| Compound | Space group | Case | experiment | Method | Remark | Result |
|---|---|---|---|---|---|---|
| SrMgZn$_{2}$F$_{8}$ | Cmmm | - | - | TASK | - | CBM effective mass 0.61 m0 |
| MgPb4Se3S2 | Immm | - | - | HSE06 | doubtful: it includes the strain energy of another functional's geometry | energy of mixing ΔE$_{mix}$ (reference states: MgPb$_{4}$S$_{5}$ and MgPb$_{4}$Se$_{5}$, both in space group Immm) 10.93 meV per atom |
| CuZnHgBS$_{4}$ | I$\bar{4}$ | - | - | r²SCAN | - | formation energy per atom -0.53 eV per atom |
| LiBaN | P4$_{2}$/mmc | cell parameters taken from LiSrN | - | r²SCAN | - | ⟨d$_{NN}$⟩ 2.187 angstrom; average of the 4 shortest interatomic distances from the Ba site 2.637 angstrom |
| anatase TiO2 | I41/amd | +1.5% uniaxial strain along [110], other dimensions held | - | r²SCAN | - | ⟨d$_{NN}$⟩ 1.951 angstrom; shortest O–X distance (X in the first shell) 1.951 angstrom; longest O–neighbour distance in the first coordination sphere 1.989 angstrom |
| SrTiO3 | R-3 | - | SrTiO3 (Pm-3m): volume 11.91 Å³/atom (diffraction) | SOGGA | - | average volume per atom 13.0 Å³/atom |
| β-Sn | I4$_{1}$/amd | -1% strain applied along the [001] axis | - | r2SCAN-L | - | density of states within about 0.2 eV of the Fermi energy 0.483 states/eV per atom; avg. Fermi velocity v$_{F}$ 12.33 10⁵ m/s; energy difference ΔE with respect to the unstrained lattice -0.060 meV per atom; stress along the uniaxial loading direction (positive for tension) -0.510 GPa |
| KCuC$_{2}$ | P4/mmm | - | - | HSE06 | - | elastic constant C$_{13}$ 1.04 GPa; elastic constant C$_{33}$ 313.7 GPa; elastic constant C$_{44}$ 2.28 GPa; isotropic Poisson ratio (VRH) 0.287 |
| stannite Ag2ZnGeS4 | - | - | Ag2ZnGeS4 (phase not stated): formation enthalpy -449.2 kJ/mol (298 K) | HSE06 | - | formation energy per atom -0.47 eV per atom |
| GeHgS2 | P-3m1 | on the lattice of SnHgS2 | - | r²SCAN | - | ⟨d$_{NN}$⟩ 2.783 angstrom; average of the 6 shortest interatomic distances from the Ge site 2.492 angstrom |
| InSnS3 | P-31m | - | - | r2SCAN+D3(BJ) | - | formation energy per atom -0.56 eV per atom |
| wurtzite InN | - | -1.6% strain applied along the [11$\bar{2}$0] axis | unstrained InN (P63mc): volume 15.39 Å³/atom (diffraction) | GFN1-xTB (tight binding) | - | average volume per atom 17.3 Å³/atom |
| BeAu$_{2}$GeO$_{4}$ | I$\bar{4}$ | - | - | r2SCAN+D3(BJ)-ATM | - | formation energy per atom -1.13 eV per atom |
| YPtAuAg | I$\bar{4}$m2 | - | - | PET-OMat-S (machine-learned potential) | - | bulk elastic modulus 116 GPa |
| Co2Al2GaSi | Imma | - | - | GGA-PBEsol | - | density of states within about 0.4 eV of the Fermi energy 0.497 states/eV per atom; spin polarization near the Fermi level 2.47 %; Voigt–Reuss–Hill shear modulus 63.86 GPa; modulus of elasticity (Hill average) 166.3 GPa; maximum site-projected spin moment 0.058 μB; isotropic Poisson ratio (VRH) 0.302 |
| CaSe | P63/mmc | - | CaSe (phase not stated): smallest direct gap 4.9 eV (2 K, at X) | HSE06 | - | computed minimum direct band gap 3.557 eV |
| MgZn3Te4 | P-43m | - | MgZn3Te4 (alloy, F-43m): band gap 2.4 eV (UV-vis-NIR transmittance) | HSE06 | - | computed bandgap 2.32 eV |
| WZnAl$_{2}$ | I$\bar{4}$m2 | at a pressure of 15 GPa | - | rMS-RPBEl | - | average volume per atom 13.5 Å³/atom |
| CaTl$_{2}$Cl$_{4}$ | C2/m | - | - | GGA-PBEsol | - | average distance from the Cl site to its first coordination shell 2.953 angstrom |
| Sr$_{4}$MgAg | P4/mmm | - | - | MACE-MPA-0 (machine-learned potential) | - | Voigt–Reuss–Hill shear modulus 10.26 GPa; modulus of elasticity (Hill average) 25.77 GPa; elastic constant C$_{11}$ 34.24 GPa; elastic constant C$_{12}$ 6.38 GPa; elastic constant C$_{13}$ 12.59 GPa; elastic constant C$_{33}$ 26.54 GPa |
| RhCu$_{2}$Ag$_{2}$ | C2/m | - | - | HSE06 | - | aggregate compressional wave velocity V$_{P}$ 4.088 km s⁻¹; transverse sound velocity v$_{t}$ of the polycrystalline aggregate 1.799 km s⁻¹; elastic Debye temperature θ$_{D}$ 247.3 K |
| Zn6S2Se3Te | P3m1 | - | - | r²SCAN | - | hole effective mass (harmonic mean over directions) 0.333 m0 |
| infinite-layer LaNiO$_{2}$ | - | - | - | HSE06 | - | density of states within about 0.4 eV of the Fermi energy 0.062 states/eV per atom; spin polarization near the Fermi level 55.24 %; maximum site-projected spin moment 1.023 μB |
| Al3 Ga1 In1 Sb5 | Imm2, No. 44 | - | - | r²SCAN | - | formation energy per atom -0.24 eV per atom |
| Ru$_{3}$Zn | P$\bar{6}$m2 | -1% equibiaxial strain in (10$\bar{1}$0) | - | r2SCAN+SOC | - | density of states within about 0.2 eV of the Fermi energy 0.562 states/eV per atom; avg. Fermi velocity v$_{F}$ 5.162 10⁵ m/s |
| LaPdSiN | P4/nmm | - | - | optB88-vdW | - | density of states within about 0.2 eV of the Fermi energy 0.418 states/eV per atom |
| CsLuCdBr$_{6}$ | P312 | - | - | MACE-MPA-0 (machine-learned potential) | - | formation energy per atom -1.72 eV per atom |
| NbSi5C6 | P3m1 | - | - | PET-OMAD-S (machine-learned potential) | without LO-TO splitting | top zone-centre optical mode 873 1/cm |
| Y$_{2}$SiMoO$_{8}$ | I$\bar{4}$ | +1.2% equibiaxial strain in (001) | - | TASK | - | computed minimum direct band gap 2.941 eV |
| In$_{2}$Al$_{3}$As$_{3}$P$_{2}$ | Imm2 | - | - | r²SCAN | - | CBM effective mass 0.22 m0 |
| In$_{3}$AlP$_{4}$ | R3m | cell parameters taken from In$_{3}$AlAs$_{4}$ | - | HSE06 | - | ⟨d$_{NN}$⟩ 2.563 angstrom; average of the 4 shortest interatomic distances from the P site 2.600 angstrom |
| MgZnBe$_{2}$Se$_{4}$ | I$\bar{4}$ | - | - | GGA-PBEsol | - | average volume per atom 20.3 Å³/atom |